Simulation summary

Compound; Symmetry; System; Functional; Remark; Result; expt.
SnSb3; Pmm2; V_Sn^0 defect, Sn-rich limit, 32-atom supercell; hybrid DFT (HSE06); doubtful: it includes the strain energy of another functional's geometry; formation energy 0.88 eV; -
ordered Cd0.5Zn0.5S0.25Te0.75; Pm; -; DFT (r2SCAN); -; "lattice constant a 7.142 Å; lattice constant b 4.351 Å; lattice constant c 7.536 Å"; -
ScMgSe2; P-3m1; Cl_Se defect (next to 3 Mg and 3 Sc), 1 out of 18; DFT (r2SCAN); -; density of states within about 0.4 eV of the Fermi level 0.390 states/eV per atom; -
half-Heusler PbPtHf; -; (110) face, 6.8-Å-thick slab; r2SCAN+SOC; doubtful: it includes the strain energy of another functional's geometry; surface energy 1.64 J/m²; -
Ni5Pt2Fe2; -; (100) thin film, ca. 12 Å thick, in the ordered crystal's own setting, outermost Ni sites occupied by Mn; DFT (LDA); -; net magnetic moment 1.60 μB per atom; -
Cu3MgBa2As4; P-4m2; V_Cu^0 defect (4-fold site), 30-site supercell, all Δμ = 0 relative to the elemental phases; hybrid DFT (HSE06); doubtful: it includes the strain energy of another functional's geometry; formation energy 1.00 eV; -
RhCoAs2P2; Pc; -; DFT (r2SCAN); -; "onset of strong absorption (10 per μm) 1.105 eV; reflectance at 589 nm 47.70 %; refractive index at 589 nm 4.937; refractive index at 193 nm 1.516; extinction coefficient at 193 nm 2.544"; -
Au2MgBa; -; (11-20) thin film, ca. 14 Å thick, in the ordered crystal's own setting, outermost Au sites occupied by Cu; DFT-PBEsol; -; density of states within about 0.2 eV of the Fermi level 0.543 states/eV per atom; -
Sn2SbTe4; Fdd2; -; DFT-PBEsol; -; volume 33.3 Å³ per atom; -
Ba4N2HBr; R-3m; (11-20) face, 4.0-Å-thick slab; hybrid DFT (HSE06); -; calculated band gap 1.66 eV; -
AlLa; Cmcm; Cd_Al defect (10-fold site), 1 out of 16; vdW-DF3-opt1; doubtful: it includes the strain energy of another functional's geometry; substitution energy 0.35 eV; -
VAu2AgSe4; P-42m; -; DFT-PBEsol; -; "hole mass (harmonic mean over directions) 0.407 m_e; highest zone-centre vibration of the computed cell 289.5 cm⁻¹"; -
Ni2Pt3Ir5; Cm; -; SevenNet-l3i5 (machine-learned potential); -; "shear modulus (Hill average) 89.22 GPa; Young's modulus (Hill average) 237.7 GPa; highest zone-centre vibration of the computed cell 232.7 cm⁻¹; energy of mixing from Ir4Ni and Pt4Ni in the R-3m structure 13.84 meV/atom; Poisson's ratio (Hill average) 0.332; longitudinal speed of sound in a polycrystal 4.288 km/s"; -
Sc2Pd4ZnIn; R-3m; Ta substituting for Sc, 1 in 8; r2SCAN+SOC; -; density of states within about 0.4 eV of the Fermi level 0.517 states/eV per atom; -
n = 2 Ruddlesden–Popper Ti2Sr3O7; -; S_O defect (site 1 of 3), 1 out of 28; MACE-MPA-0 (machine-learned potential); -; substitution energy 3.81 eV; -
NbLaNaKO5; P4/nmm; -; DFT (r2SCAN); -; volume 15.4 Å³ per atom; volume 15.55 Å³/atom (diffraction)
Ru2Si; Pnma; Ni substituting for Si, 1 in 8; DFT-PBEsol; -; substitution energy 2.18 eV; -
Ga3Pd2RhMg3; P-62m; -; DFT (r2SCAN); -; "lattice constant a 7.299 Å; lattice constant c 3.125 Å"; -
lutetium disilicate; P43212; -; DFT-PBEsol; -; calculated band gap 5.06 eV; Lu2Si2O7 (C2/m): optical gap 7.15 eV (10 K, exciton peak in synchrotron VUV luminescence excitation)
barium dicarbide; C2/c; (010) face, 4.7-Å-thick slab; optB88-vdW; -; electron affinity 1.76 eV; -
Ti2HfTe6; -; vanadium substitutional on titanium in a sheet, 1 out of 8; hybrid DFT (HSE06); doubtful: the moment doesn't fit the electron count, so bands are partly filled on this k-mesh; "calculated gap between filled and empty levels 0.000 eV; net spin moment of the cell 2.807 μB; largest spin moment on one atom 2.571 μB"; -
Mo2WTa; P4/mmm; (110) face, 4.5-Å-thick slab; hybrid DFT (HSE06); -; work function 4.54 eV; -
HgAg2SI2; Cmc21; (100) face, 6.8-Å-thick slab; r2SCAN+rVV10; -; ionization potential 6.13 eV; -
ordered Sn0.25Ge0.75; R3m; Ge_Sn^0 defect (site 1 of 2), 32-atom supercell; DFT-PBEsol; -; density of states within about 0.4 eV of the Fermi level 0.088 states/eV per atom; -